Calculated properties

Crystal & Symmetry & System & Theory & Remark & Result & experiment \\
\hline
cubic Cl₆K₂Re & - & - & r2SCAN+rVV10 & - & atomic volume 25 Å^3/atom & volume = 26.64 Å³/atom (diffraction) \\
orthorhombic CuLi₂Se₄Ta & I222, no. 23 & - & vdW-DF-cx & - & calculated isolated monolayer bandgap 2.01 eV & - \\
orthorhombic As₂Cs₂Pt & Pnma, no. 62 & - & r²SCAN & - & atomic volume 36 Å^3/atom & - \\
trigonal BaBi₂Mg₂ & P3̄m1, no. 164 & - & r²SCAN & - & calculated direct gap Eg^dir 1.08 eV & - \\
triclinic Cl₆TcV & P1̄, no. 2 & - & r2SCAN+U & - & net magnetization 0.0 μB/atom & - \\
tetragonal AgTe₂Tm & I4₁/amd, no. 141 & - & r2SCAN+rVV10 & 4f levels left out & calculated bandgap 0.4 eV & - \\
orthorhombic NdS₃Ta & Pma2, no. 28 & - & PBE & - & atomic volume 21 Å^3/atom & - \\
triclinic Ba₂MoNdO₆ & P1̄, no. 2 & - & r2SCAN+U & 4f moments left out & site magnetic moment (max.) 0.52 μB; magnetic polarization J 0.00 T; FM stabilisation energy against the most favourable competing order -12 meV per magnetic atom & - \\
Mn3CrS4 & I222 & - & r2SCAN+rVV10 & - & formation energy -1.0 eV/atom & - \\
tetragonal In₂Pt₂Rb & I4/mmm, no. 139 & nonmagnetic calculation & r²SCAN & - & bulk modulus B0 72 GPa & - \\
cubic Be₂CuNi & Fm3̄m, no. 225 & - & r²SCAN & - & density ρ 6.38 g/cm³; energy relative to the most stable decomposition products 25 meV/atom; cohesive energy 4.30 eV/atom; Fermi-level density of states 0.36 per eV per atom & - \\
Sb2TeSe2 & R3m & - & r2SCAN+D4 & - & density ρ 6.01 g/cm³; energy relative to the most stable decomposition products 10 meV/atom & - \\
tetragonal BPt₃Th & P4mm, no. 99 & - & PBE & - & net magnetization 0.0 μB/atom & - \\
orthorhombic LaO₆Sc₂U & Pmc2₁, no. 26 & - & r2SCAN+U & - & net magnetization 0.0 μB/atom & - \\
hexagonal InIr₃Np₂ & P6₃/mmc, no. 194 & - & r²SCAN & - & site magnetic moment (max.) 3.54 μB; magnetic polarization J 0.00 T; magnitude of the spin polarisation of the Fermi-level density of states 0.0 %; FM stabilisation energy against the most favourable competing order -10 meV per magnetic atom & - \\
tetragonal KMn₂Sb₂ & I4/mmm, no. 139 & - & r²SCAN & - & atomic volume 27 Å^3/atom & - \\
tetragonal Br₂F₄LiOs & I4/m, no. 87 & - & r²SCAN & - & site magnetic moment (max.) 1.30 μB; magnetic polarization J 0.00 T; FM stabilisation energy against the most favourable competing order -27.1 meV per magnetic atom & - \\
Ti2CN & I41/amd & no spin & r²SCAN & - & shear modulus 213 GPa; Young's modulus 510 GPa & Ti2CN (alloy, Fm-3m): Young's modulus = 430 GPa (sound velocity) \\
tetragonal CaK₂O₁₂P₄ & I4̄, no. 82 & - & r²SCAN & - & atomic volume 14 Å^3/atom & - \\
rhombohedral IO₃RbSb₂ & R3m, no. 160 & - & r²SCAN & - & net magnetization 0.0 μB/atom & - \\
orthorhombic B₂OsReW₂ & Fmm2, no. 42 & - & r²SCAN & - & shear modulus 172 GPa; Young's modulus 447 GPa & - \\
CsTaO2Cl2 & P-62m & - & PET-OMAD, quasi-harmonic to first order (on a structure that the potential relaxed and DFT didn't) & - & orientationally averaged coefficient of linear thermal expansion α at 300 K from a machine-learned interatomic potential 15.9 ppm/°C; Grüneisen parameter γ at 300 K (MLIP) 0.63; MLIP-predicted coefficient of thermal expansion αa at 300 K 19.8 ppm/°C; b-axis CTE at 300 K (ML potential) 19.8 ppm/°C; linear thermal expansion coefficient αc at 300 K calculated with a machine learning interatomic potential 8.3 ppm/°C & - \\
orthorhombic HgSe₄SnTl₂ & C222, no. 21 & - & HSE06 & - & calculated direct gap Eg^dir 1.49 eV & HgSe4SnTl2 (I-42m): band gap = 1.26 eV \\
PbBiCuFe2Se6 & Cm & - & r²SCAN & - & site magnetic moment (max.) 3.47 μB; magnetic polarization J 0.00 T; FM stabilisation energy against the most favourable competing order -350 meV per magnetic atom & - \\